Simulation summary

Compound & Symmetry & Case & Theory & Remark & Result & experimental value \\
\hline
WNbSe2Te2 & P3m1 & -1.6% biaxial strain in the (0001) plane & rev-vdW-DF2 & doubtful & density of states within about 0.4 eV of the Fermi energy 0.510 states/eV per atom & - \\
Pd2Ni2SiGe3 & Pm & - & PBE & - & volume 15 Å^3/atom & - \\
In5Ga3Te8 & C2 & - & PBEsol & - & volume 29 Å^3/atom & - \\
palladium diselenide & P63/mmc & at a pressure of 3 GPa & PET-MAD-S 1.6 (machine-learned potential) & - & volume 21 Å^3/atom & PdSe2 (Pbca) at ambient pressure: volume = 21.20 Å³/atom (diffraction) \\
In2SeS & R3m & uniaxially strained by +0.75% along [0001] & LDA & - & volume 26 Å^3/atom & - \\
TiSi3Ge4 & P-43m & - & PET-OMat-S (machine-learned potential) & - & lowest optical-branch frequency at the BZ center (negative for an imaginary mode) 80.03 cm^-1 & - \\
PbSnI6 & - & sheet & GLLB-SC & - & conduction-band effective mass 1.23 m_0 & - \\
Fe3Co2Ni & P-3m1 & - & MACE-MPA-0 (machine-learned potential) & - & volume 12 Å^3/atom & - \\
hcp ruthenium & P63/mmc & (0001) plane strained biaxially by +2.25% & r2SCAN & - & density of states within about 0.2 eV of the Fermi energy 0.781 states/eV per atom; ⟨vF⟩ 6.856 10⁵ m/s; strain energy 25.95 meV atom⁻¹; ⟨σ∥⟩ (tension positive) 13.43 GPa & - \\
FePtB2 & I-4m2 & - & PBEsol & - & E_form -0.1 eV/atom & - \\
ScPb2NbO6 & Pmm2 & (010) plane strained biaxially by -4.5% & SevenNet-l3i5 (machine-learned potential) & - & strain energy 39.59 meV atom⁻¹; ⟨σ∥⟩ (tension positive) -10.86 GPa & - \\
PtPdGeSi & Pm & +3% biaxial (010) strain at constant perpendicular cell length & PBEsol & - & avg. NN distance rNN 2.488 angstrom; shortest center-to-vertex distance in the Pd coordination polyhedron 2.470 angstrom; largest Pd–ligand distance in the first coordination shell 3.138 angstrom & - \\